Calculations on Mn2Fe4CoNi (P4mm) with r²SCAN yield a computed band-gap energy of 0.00 eV.
With HSE06@PBE, we obtain for Ga₃PAs₂(010) surface (Imm2) (11.8 Å film) a computed band-gap energy of 1.59 eV.
With r²SCAN, we obtain for the (100) surface of Ca2CuO2Cl2 (I4/mmm) (9.6 Å film) a computed band-gap energy of 0.00 eV. In experiments on bulk Ca2CuO2Cl2 (I4/mmm), the optical gap is 2.04 eV (charge-transfer peak in steady-state reflectivity at room temperature).
With HSEsol, we obtain for β-TaNO(001) surface (10.1 Å film) a computed band-gap energy of 2.83 eV. Measurements on bulk TaNO (P21/c) find a band gap of 2.5 eV (approximate value).